First-principles data

| Crystal | Symmetry | Case | experiment | Method | Remark | Volume per atom [Å3/atom] |
|---|---|---|---|---|---|---|
| Sc3Au2Al2Zn2 | Cm | - | - | SevenNet-0 (machine-learned potential) | - | 18.3 |
| Pt3CuSi6 | R-3m | - | - | DFT-PBEsol | - | 15.6 |
| Pb2GeO4 | Pmc21 | - | - | DFT-r2SCAN | - | 17.2 |
| KFr3Br4 | Cmmm | -1.5% uniaxial deformation along [010] | - | DFT-HSE06 | - | 48.3 |
| Mg3PN3 | P63/mmc | P = 6 GPa | - | DFT-PBEsol | - | 12.4 |
| C7H4Br2O | P21/m | - | volume 12.96 Å³/atom (123 K, diffraction) | HSE06+D3(BJ) | - | 12.9 |
| Zr4RhGa | P4/mcc | - | - | PET-OMat-S (machine-learned potential) | - | 20.3 |
| CuFeHf4P2 | Pm | +1% uniaxial deformation along [001] | - | DFT-PBEsol | - | 16.0 |
| MoZr4N4 | I4/m | -1.5% equibiaxial strain in (001) | - | MS-PBEl | - | 12.4 |
| L21 SnCuNi2 | - | +3% uniaxial deformation along [110] | unstrained SnCuNi2 (Fm-3m): volume 13.05 Å³/atom (diffraction) | DFT-PBEsol | - | 12.8 |
| Ga2BaTe4 | Cccm | - | - | PET-OMat-S (machine-learned potential) | - | 36.9 |
| carbon dioxide-III | - | - | CO2 (Pa-3): volume 14.82 Å³/atom (150 K, diffraction) | HSE06+D3 | doubtful: two programs disagree under rVV10 | 15.2 |
| Bi2AuK5 | R-3m | - | - | DFT-r2SCAN | - | 38.6 |
| Ni2CoFe | Pmmm | - | - | SevenNet-l3i5 (machine-learned potential) | - | 11.0 |
| Al3Pd7 | C2/m | -1.6% equibiaxial strain in (010) | - | DFT-r2SCAN | - | 14.2 |
| ordered Mg0.8Zn0.2S0.8Se0.2 | P1 | - | - | DFT-HSE06 | - | 22.7 |
| Al4PtNiCo4Ir2Ti4 | I-42m | +1% uniaxial deformation along [001] | - | DFT-r2SCAN | - | 13.4 |
| Rb3Cl2Br | P-3m1 | - | - | PET-OMAD-S+D3(BJ) (machine-learned potential) | - | 34.5 |
| Zr3Pb4O10 | I4/mmm | - | - | DFT-PBEsol | - | 14.7 |
| Al3Sc2SiGe | P-1 | P-1 chemical order, 100% hetero-pairs | - | SevenNet-l3i5 (machine-learned potential) | - | 17.6 |
| Co2Ag2In3Sb3 | P3m1 | -2.4% uniaxial deformation along [1-100] | - | rev-vdW-DF2 | - | 22.0 |
| Tl2S | P-3m1 | - | volume 28.71 Å³/atom (diffraction) | PET-OMAD-S (machine-learned potential) | - | 29.3 |
| Ge3PO4F3 | R3 | - | - | r2SCAN+rVV10 | - | 15.0 |
| InPu2Si | P4/mmm | - | - | DFT-PBEsol | not the ground state | 21.8 |